First-principles data

r2SCAN gives HfTa2W8 in C2/m a volume of 16.6 Å³/atom.

PBEsol gives MgZr2Pt4Zn in R3m, no. 160 (R3m site ordering, fraction of unlike pairs = 25%) a volume of 16.8 Å³/atom.

PBEsol predicts that VCo4Si5 in P3m1, no. 156 has a volume of 12.6 Å³/atom.

In the lab, unstrained Fe2AlB2 (Cmmm) shows a volume of 9.28 Å³/atom (diffraction). PBEsol gives Fe2AlB2 in Cmmm, no. 65 (biaxially strained by +2.4% in the (001) plane) a volume of 9.1 Å³/atom.